Calculated properties

## In3AsSb2 (Imm2)
revPBE+D3(BJ) results
cell volume per atom: 32.4 Å^3/atom

## orthorhombic tridymite (SiO2) (C2221), +0.8% strain applied along the [100] axis
BKS (force field) results
cell volume per atom: 15.0 Å^3/atom
experimental value: unstrained SiO2 (C2221): volume = 15.08 Å³/atom (diffraction)

## Ge2Si3 (Cm), at 2 GPa
GGA-PBE results
cell volume per atom: 21.2 Å^3/atom

## CuAuTi2Si4 (P-4m2)
GGA-PBEsol results
cell volume per atom: 14.2 Å^3/atom

## Zn2GeSiN4 (Pc), +2.25% biaxial strain in the (001) plane
GGA-PBEsol results
cell volume per atom: 11.1 Å^3/atom

## Sn4GeSeTe4 (R3m), under 3 GPa pressure
GGA-PBE results
cell volume per atom: 28.9 Å^3/atom

## TiHfN (Cmmm), (100)-plane biaxial strain: -3%
optB88-vdW results
cell volume per atom: 13.4 Å^3/atom

## LuGa2AlO6 (R3)
GGA-PBEsol results
cell volume per atom: 10.3 Å^3/atom

## WTiO2 (P-6)
PET-OMat-S (machine-learned potential) results
cell volume per atom: 11.7 Å^3/atom

## Zr2FeCuO6 (R3)
GGA-PBE results
cell volume per atom: 12.0 Å^3/atom

## galena (PbS) (Fm-3m), +0.75% biaxial strain in the (001) plane
GGA-PBE results
cell volume per atom: 27.4 Å^3/atom
experimental value: unstrained PbS (Fm-3m): volume = 25.98 Å³/atom (200 K, diffraction)

## VHfLi2O4 (P4/mmm)
PET-OMat-S (machine-learned potential) results
cell volume per atom: 9.7 Å^3/atom